Crystal  Symmetry  Method  Result  expt.
NbRh$_3$ intermetallic  Pm$\bar{3}$m  DFT-LDA  elastic stiffness constant C$_{33}$ 474 GPa; elastic stiffness constant C$_{44}$ 211 GPa; elastic stiffness constant C$_{66}$ 211 GPa  -
marcasite-type OsP2  Pnnm  BEEF-vdW  lattice parameter along the a axis 5.129 Å; b 5.941 Å; lattice parameter c 2.952 Å  a = 5.101, b = 5.902, c = 2.918 Å (diffraction, on the paper's own axes)
dioptase (CuSiO$_3$·H$_2$O)  -  B3LYP  computed energy gap 4.10 eV  band gap 3.8 eV (rhombohedral dioptase, hexahydrate, powder, 300 K, UV-VIS reflectance)
rhombohedral S  R-3  r²SCAN+rVV10  cohesive energy 3.04 eV atom⁻¹  S (orthorhombic, Fddd): cohesive energy 2.85 eV per atom